DFT results

## MnCu4In (F-43m)
WC results
average DOS within approximately ±0.2 eV of the Fermi level: 0.314 states/eV per atom
spin polarization near the Fermi level: 37.19 %
largest atomic spin magnetic moment: 3.977 μB
observed: MnCu4In (P63mc): ordered moment = 4.5 μB (for Mn, at 22 K, by neutron diffraction)

## HfAg3S4 (P-43m)
GGA-PBEsol results
average DOS within approximately ±0.2 eV of the Fermi level: 0.849 states/eV per atom
Voigt–Reuss–Hill shear modulus: 10.20 GPa
E_Hill: 27.21 GPa
elastic stiffness constant C11: 59.02 GPa
elastic stiffness constant C12: 11.52 GPa
elastic stiffness constant C44: 5.31 GPa

## Sc2AuZnSi2 (P-6m2)
AM05+U+SOC results
average DOS within approximately ±0.2 eV of the Fermi level: 0.548 states/eV per atom

## AgInSe2 (R-3m), -0.75% uniaxial strain along [1-100]
r²SCAN+rVV10 results
average DOS within approximately ±0.2 eV of the Fermi level: 0.227 states/eV per atom
mean magnitude of the group velocity on the Fermi surface: 3.617 10⁵ m/s
total energy per atom referenced to zero strain: 0.313 meV/atom
σ_uniaxial (tensile > 0): -0.604 GPa

## Ta7Mo (P4/mmm)
GGA-PBEsol results
average DOS within approximately ±0.2 eV of the Fermi level: 1.201 states/eV per atom
Voigt–Reuss–Hill shear modulus: 68.51 GPa
E_Hill: 185.8 GPa
elastic stiffness constant C11: 312.8 GPa
elastic stiffness constant C12: 170.9 GPa
elastic stiffness constant C13: 165.3 GPa

## Cu2SnSiS4 (I-42m), on the lattice of Cu2CoSiS4
rMS-RPBEl results
average DOS within approximately ±0.2 eV of the Fermi level: 0.100 states/eV per atom

## Ta2InC (P6_3/mmc)
r²SCAN results
average DOS within approximately ±0.2 eV of the Fermi level: 0.390 states/eV per atom

## Ta2WTi3 (Amm2), on the lattice of Ta2WMo3
HSE results
average DOS within approximately ±0.2 eV of the Fermi level: 0.955 states/eV per atom

## Sr2CuZn (R3m)
GGA-PBEsol results
average DOS within approximately ±0.2 eV of the Fermi level: 0.653 states/eV per atom
mean magnitude of the group velocity on the Fermi surface: 5.053 10⁵ m/s

## BaAuSi (P-6m2)
rSCAN results
average DOS within approximately ±0.2 eV of the Fermi level: 0.732 states/eV per atom
mean magnitude of the group velocity on the Fermi surface: 4.155 10⁵ m/s

## Ni3N (P6_322), +2.4% biaxial strain in the (10-10) plane
GGA-PBEsol results
average DOS within approximately ±0.2 eV of the Fermi level: 0.613 states/eV per atom
total energy per atom referenced to zero strain: 10.28 meV/atom
mean in-plane stress σ∥ (positive = tensile): 7.018 GPa

## BaPt3Ga2 (P6/mmm)
LDA results
remark: doubtful
average DOS within approximately ±0.2 eV of the Fermi level: 0.289 states/eV per atom

## TiNiSb (P4/nmm)
HSE results
average DOS within approximately ±0.2 eV of the Fermi level: 0.395 states/eV per atom
Voigt–Reuss–Hill shear modulus: 45.06 GPa
E_Hill: 121.9 GPa
elastic stiffness constant C11: 191.2 GPa
elastic stiffness constant C12: 82.82 GPa
elastic stiffness constant C13: 120.2 GPa

## NiAu4Ag (P4/mmm), +1.5% shear strain between [100] and [001]
GGA-PBEsol results
average DOS within approximately ±0.2 eV of the Fermi level: 0.464 states/eV per atom
total energy per atom referenced to zero strain: 0.615 meV/atom
shearing stress: 0.839 GPa

## Hf2GeN (P63/mmc)
WC results
average DOS within approximately ±0.2 eV of the Fermi level: 0.356 states/eV per atom

## Cu2Au2Ag (C2/c)
HSE results
average DOS within approximately ±0.2 eV of the Fermi level: 0.222 states/eV per atom